DFT-LDA run on HfMoSiC3 (P3m1) (remark: doubtful: it includes the strain energy of another functional's geometry) finished: ΔEf = 0.1 eV atom⁻¹
HSE06 hybrid DFT run on CrMn2Pt (Fm-3m) (remark: doubtful: the cells may be in different spin or electronic states, so their differences needn't come from the stated change) finished: electronic density of states near the Fermi level (within about 0.2 eV) = 0.604 states/eV per atom, electron spin polarization in an energy window around EF = -74.66 %, largest local magnetic moment (spin contribution) = 4.229 Bohr magnetons
MACE-MPA-0 (machine-learned potential) run on Ti7Te (Fm-3m) finished: ΔEf = -0.1 eV atom⁻¹
TM run on cubic perovskite SrNbO3 (Pm-3m) finished: ΔEf = -3.0 eV atom⁻¹
r2SCAN-L run on Cr8Al (I4/mmm) (remark: doubtful: it includes the strain energy of another functional's geometry) finished: ΔEf = 0.0 eV atom⁻¹
r2SCAN meta-GGA run on InB2P3 (P63/m) finished: electronic density of states near the Fermi level (within about 0.4 eV) = 0.149 states/eV per atom
DFT (PBEsol) run on beta-cristobalite SiO2 (I-42d), -2.4% biaxial strain in the (100) plane finished: average volume per atom = 14 A^3/atom [measured: unstrained SiO2 (P3221): volume 12.55 Å³/atom (diffraction)]
r2SCAN meta-GGA run on ZnHfO3 (R-3), P = 6 GPa finished: a-axis lattice constant = 5.285 Å, length of lattice vector c = 13.79 Å, density = 8.718 g cm⁻³, average nearest-neighbor distance ⟨dNN⟩ = 2.013 Å, mean bond length between the Zn site and its 6 nearest neighbours = 2.133 Å
HSE06 hybrid DFT run on SnSiO4 (Pmma) finished: theoretical Eg = 4.3 eV
PBEsol+SOC run on chromium(II) sulfide (P63/mmc), biaxially strained by +2.4% in the (0001) plane finished: net spin moment = 0.0 μB/atom
DFT (PBEsol) run on WPd2Pt (I4/mmm), ε_biax = +4.5% in the (001) plane, all other strains zero finished: electronic density of states near the Fermi level (within about 0.2 eV) = 0.735 states/eV per atom, average Fermi velocity = 3.864 10⁵ m/s, energy difference ΔE with respect to the unstrained lattice = 103.0 meV per atom, direction-averaged in-plane stress σip (positive for tension) = 22.09 GPa
r2SCAN meta-GGA run on Li2PdAl (F-43m) finished: electronic density of states near the Fermi level (within about 0.2 eV) = 0.350 states/eV per atom, average Fermi velocity = 9.023 10⁵ m/s, GH = 32.98 GPa, polycrystalline Young's modulus (Hill) = 85.77 GPa, C11 = 93.92 GPa, C12 = 60.50 GPa
PBEsol+DMFT run on Sc5Co4Ge (P4/mmm), at the lattice parameters of Sc5Co4Sn finished: largest lasting magnetic moment of any d shell in the paramagnetic regime = 0.248 Bohr magnetons, max. d-shell μ_inst = 1.442 Bohr magnetons, QP mass enhancement = 1.329
r2SCAN meta-GGA run on Ti4W5 (P-3m1), ε_biax = +2% in the (10-10) plane, all other strains zero finished: average nearest-neighbor distance ⟨dNN⟩ = 2.642 Å, shortest center-to-vertex distance in the Ti coordination polyhedron = 2.636 Å, first-shell Ti bond distance (max.) = 3.223 Å
r2SCAN meta-GGA run on BaCaMn4As4 (Pm) finished: electronic density of states near the Fermi level (within about 0.2 eV) = 0.519 states/eV per atom, largest local magnetic moment (spin contribution) = 3.681 Bohr magnetons
DFT (PBEsol) run on TaNbCo4 (P-3m1) finished: average volume per atom = 12 A^3/atom
r2SCAN meta-GGA run on Fe2Ni9As (P4/mmm) finished: electronic density of states near the Fermi level (within about 0.4 eV) = 0.669 states/eV per atom, electron spin polarization in an energy window around EF = -51.50 %, largest local magnetic moment (spin contribution) = 3.197 Bohr magnetons
EAM (force field) run on NiCo6Ag (P4/mmm), P = 6 GPa finished: average volume per atom = 12 A^3/atom
r2SCAN meta-GGA run on HfAu5Zn4 (P4/mmm), +2% biaxial strain in the (001) plane finished: theoretical Eg = 0.0 eV
DFT (PBEsol) run on BiAuF6 (Fm-3m) finished: ΔEf = -1.6 eV atom⁻¹
PET-OMat-S (machine-learned potential) run on MgSc2Ir (P4/mmm) finished: frequency of the lowest Γ-point optical mode (negative values denote imaginary frequencies) = 120.1 cm-1
r2SCAN meta-GGA run on HfZr5C6 (C2/m) finished: average volume per atom = 13 A^3/atom
r2SCAN+D3(BJ) run on β-HgS (F-43m) finished: theoretical Eg = 0.0 eV [measured: HgS (F-43m): optical gap 0.54 eV (film, absorption edge from transmission and reflection)]
r2SCAN meta-GGA run on Hf5ZrSe8 (P1), +0.5% strain applied along the [001] axis finished: first-shell Se bond distance (max.) = 2.919 Å, mean transverse normal strain = -0.177 %
MACE-MPA-0 (machine-learned potential) run on HfTi7N8O4 (Imm2) finished: average volume per atom = 15 A^3/atom
DFT (PBEsol) run on BaRh2Sn (P63/mmc) finished: electronic density of states near the Fermi level (within about 0.2 eV) = 0.674 states/eV per atom
r2SCAN meta-GGA run on La2CoLiC (P4/mmm) finished: ΔEf = -0.1 eV atom⁻¹
MS2 run on La2AsBi (P4/mmm), at the lattice parameters of Y2AsBi finished: theoretical Eg = 0.0 eV
DFT (PBEsol) run on LaTi2FeN (P4/mmm), P = 3 GPa finished: electronic density of states near the Fermi level (within about 0.2 eV) = 1.090 states/eV per atom, electron spin polarization in an energy window around EF = 3.38 %, largest local magnetic moment (spin contribution) = 1.802 Bohr magnetons
DFT-LDA run on Ni2AgCuIn2 (P-6m2) finished: theoretical Eg = 0.0 eV
DFT (PBEsol) run on zirconium titanate (P-421m), +1% strain applied along the [001] axis finished: average volume per atom = 12 A^3/atom
vdW-DF-C09 run on ScBi2FeO6 (R-3) (remark: doubtful) finished: directionally averaged hole effective mass (harmonic mean) = 1.743 m0